Formula	Space group	Case	Functional	Remark	Result	measured
ScAlO₃	#11	-	PBEsol	-	effective mass of electrons 2.75 mₑ	-
Hf2PdAu3	P4mm	-	r2SCAN	-	lattice constant a 3.516 Å; cell length c 8.662 Å; volumetric mass density 16.35 g/cm3; average nearest-neighbour interatomic distance 2.843 Å; average distance d_avg from Au to the 10 nearest atoms 2.886 Å	-
Sb₂SeTe₂	#10	-	rVV10	-	volume 32 Å^3/atom	Sb2SeTe2 (R-3m): volume = 30.32 Å³/atom (302 K, diffraction)
YScN₂	#10	P atom occupying a N lattice site (P(N)) (site 2 of 4), sublattice concentration 1/12	PBEsol	-	calculated ε(lowest unoccupied) − ε(highest occupied) 0.000 eV	-
Nb₄Cu₃	#65	Mo atom occupying a Nb lattice site (Mo(Nb)) (15-fold site), sublattice concentration 1/16	r2SCAN	-	substitutional energy 0.5 eV	-
PtCu2	P-3m1	(11-20) surface, 4.0 Å film	PBEsol	-	surface energy per unit area 2.1 J m⁻²	-
GaBAl₃N₅	#8	-	r2SCAN	doubtful	hole effective mass m_h* harmonically averaged over directions 0.814 mₑ	-
NbWMo₂Te₈	#187	I atom occupying a Te lattice site (I(Te)) (site 4 of 4), sublattice concentration 1/32	r2SCAN+rVV10	-	lattice constant a 3.583 Å; cell length c 28.11 Å; average nearest-neighbor distance at the 3-coordinate dopant site 2.771 Å; relative change in volume per atom -0.184 %	-
MgSc4Zr	P4/mmm	Lu substituting for Sc (next to 8 Sc and 4 Zr), 1 in 16	HSE06	-	substitutional energy 0.1 eV	-
TaV5Ni2	P-4m2	-	SOGGA	-	mean density of states in a window of roughly ±0.4 eV centred on E_F 1.296 states/eV per atom; alloy formation enthalpy from the Pm3̄n parent compounds Ta₃Ni and V₃Ni 26.27 meV atom⁻¹	-
Sr₂OTe	#63	(110) surface, 12.2 Å slab	MS-B86bl	-	E_vac − E_CBM 2.0 eV	-
SrLa₃Zn₂	#123	Cu atom occupying a Zn lattice site (Cu(Zn)), sublattice concentration 1/8	PBEsol	doubtful	net spin magnetization integrated over the cell 0.933 Bohr magnetons	-
Sc2Pt3Sn	P-3m1	(10-10) surface, 11.9 Å film	r2SCAN+SOC	-	electron work function 4.1 eV	-
Pb3CdS4	Imm2	(100) surface, 10.1 Å film	r2SCAN+rVV10	-	surface energy per unit area 0.7 J m⁻²	-
ScRh₂Si	#139	(100) surface, 8.2 Å slab	r2SCAN	-	calculated band gap E_g 0.0 eV	-
Cd₂Hg₂ZnS₅	#119	(100) surface, 4.0 Å slab	HSEsol	-	E_vac − E_CBM 3.7 eV	-
Sn2TeS6	P-31m	sheet, 2 layers	r2SCAN+D3(BJ)	-	calculated band gap E_g 1.2 eV	-
Mn₃Si	#225	Pt atom occupying a Si lattice site (Pt(Si)), sublattice concentration 1/8	r2SCAN	doubtful: the cells may be in different spin or electronic states, so their differences needn't come from the stated change	substitutional energy -2.1 eV	-
KMnF₃	-	slab model of the (100) surface, ≈9 Å thick, F → H substitution at the outermost F sites	LDA	-	E_vac − E_VBM 3.8 eV	-
Ba₄PtPd₂	#122	neutral missing Pt atom (v(Pt)), supercell of 28 atoms	r2SCAN	-	average outward breathing displacement of the defect's nearest neighbours 0.109 Å; greatest distance moved by any host atom 0.157 Å	-
TiMoSTe₃	#156	vanadium atom occupying a Ti lattice site, sublattice concentration 1/4	TASK	doubtful: the moment doesn't fit the electron count, so bands are partly filled on this k-mesh	net spin magnetization integrated over the cell 1.889 Bohr magnetons; maximum local spin moment 1.929 Bohr magnetons	-
SnSi4C2Ge3	Cm	-	r2SCAN	-	mean density of states in a window of roughly ±0.4 eV centred on E_F 0.135 states/eV per atom	-
LiIrBi₂O₆	#146	Sn atom occupying a Bi lattice site (Sn(Bi)) (site 1 of 2), sublattice concentration 1/8	PBEsol	-	mean density of states in a window of roughly ±0.4 eV centred on E_F 0.432 states/eV per atom	-
Ta5Mo2	-	(001) film, about 14 Å thick ({310} on the underlying cubic axes), with V for the outermost Ta	HSE06	-	electron work function 3.8 eV	-
HgZn₂STe₂	#156	neutral missing Hg atom (v(Hg)), supercell of 24 atoms	PBEsol+D3(BJ)	-	calculated ε(lowest unoccupied) − ε(highest occupied) 0.000 eV	-
Au₂Cu₃InSn₆	#164	(101̄0) surface, 7.4 Å slab	PBEsol	-	electron work function 4.3 eV	-
Sr₃Au₂Sn	#123	(101) surface, 14.4 Å slab	r2SCAN+SOC	doubtful	mean density of states in a window of roughly ±0.2 eV centred on E_F 0.574 states/eV per atom	-
TiCo	#62	neutral missing Ti atom (v(Ti)), 32-atom cell, Co-rich growth conditions	BEEF-vdW	doubtful: it includes the strain energy of another functional's geometry	ΔE_f 2.0 eV	-
Ga3NP2	I-4m2	(100) surface, 3.6 Å film	r2SCAN	-	spectral absorptance of the suspended film at a wavelength of 589 nm 0.419 %; spectral absorptance of the suspended film at a wavelength of 193 nm 6.721 %	-
FeAl₂B₂	#127	-	rMS-RPBEl	-	mean density of states in a window of roughly ±0.4 eV centred on E_F 0.316 states/eV per atom; spin polarisation in the vicinity of the Fermi level 13.36 %; maximum local spin moment 0.291 Bohr magnetons	-
InAl₃P₃Sb	#160	-	r2SCAN	-	ΔH_f -0.5 eV atom⁻¹	-
SrThCl₆	#148	(101̄0) surface, 9.8 Å slab	HSE06	-	E_vac − E_CBM 3.4 eV	-